Computed values

rev-vdW-DF2 predicts that A15 SnNb3 [No. 223] has an average DOS within approximately ±0.4 eV of the Fermi level of 1.220 states/eV per atom.

DFT (PBEsol) predicts that orthorhombic CdAu [No. 51] (lattice fixed to that of MgCd) has an average DOS within approximately ±0.4 eV of the Fermi level of 0.315 states/eV per atom.

DFT (PBEsol) predicts that fcc Ca [Fm-3m] has an average DOS within approximately ±0.4 eV of the Fermi level of 1.172 states/eV per atom, a G_VRH of 7.93 GPa, a VRH-averaged elastic modulus E of 20.73 GPa, an elastic constant C11 of 22.67 GPa, an elastic constant C12 of 15.64 GPa and an elastic constant C44 of 13.54 GPa. As measured, it has a shear modulus of 8 GPa, a Young's modulus of 20 GPa (fcc), a C11 of 27.8 GPa (inelastic neutron scattering), a C12 of 16 GPa (single crystal) and a C44 of 14 GPa (single crystal).

DFT (PBEsol) gives orthorhombic Ni2ZrSi2 [No. 69] an average DOS within approximately ±0.4 eV of the Fermi level of 0.606 states/eV per atom, a G_VRH of 88.74 GPa, a VRH-averaged elastic modulus E of 229.5 GPa, a highest Γ-point phonon frequency of the simulation cell of 498.8 cm^-1, a Poisson's ratio (Voigt–Reuss–Hill average) of 0.293 and a v_L (polycrystal) of 6.804 km/s.